According to HSE06, Fe₆AlGaSi₄ (P6/mmm) (remark: doubtful) has an average volume per atom of 14.0 Å³/atom. According to r2SCAN, Al₂AsSb (R3m) has an average volume per atom of 26.1 Å³/atom. At the HSE06 level, TiNbSb (P4/nmm) shows an average volume per atom of 18.3 Å³/atom. At the PET-OMat-S (machine-learned potential) level, Au2CuAlTe4 (P1) shows an average volume per atom of 29.3 Å³/atom. According to r2SCAN+rVV10, Mn₂IrRh₂PtAl₂ (I4̄) has an average volume per atom of 13.7 Å³/atom. According to r2SCAN, Lu₂GeTe (I4̄2d) has an average volume per atom of 35.5 Å³/atom. According to r2SCAN, CoCu4Al7 (Cmm2) has an average volume per atom of 13.8 Å³/atom. At the PET-OMat-S (machine-learned potential) level, Pt₅Ge₂Si₃ (P2/m) (at 4.5 GPa) shows an average volume per atom of 16.2 Å³/atom. At the PBEsol level, Ta₄Re (I4/m) shows an average volume per atom of 17.0 Å³/atom. At the PET-MAD-S 1.6 (machine-learned potential) level, Cd₆MgZnS₆Se₂ (Fmm2) (+1.2% biaxial strain in the (010) plane) shows an average volume per atom of 25.3 Å³/atom. According to rVV10, C₁₂H₁₄N₄O₆Zn (P1̄) (at 0.5 GPa) has an average volume per atom of 9.1 Å³/atom. As measured, C12H14N4O6Zn (P-1) at ambient pressure has a volume of 10.34 Å³/atom (273 K, diffraction). According to PET-OMAD-S (machine-learned potential), HgMg₂Zn₂SeTe₄ (Cm) has an average volume per atom of 30.1 Å³/atom. At the PET-OMat-S (machine-learned potential) level, Hf₂In₂C (R3̄m) (-1.5% biaxial strain in the (0001) plane) shows an average volume per atom of 19.2 Å³/atom. At the r2SCAN level, K3AlF6 (R-3) shows an average volume per atom of 15.4 Å³/atom. According to MACE-MPA-0 (machine-learned potential), MnFe (P6mm) has an average volume per atom of 11.1 Å³/atom. According to PBEsol, Ge₄SnS₂Se₃ (R3̄m) has an average volume per atom of 21.4 Å³/atom.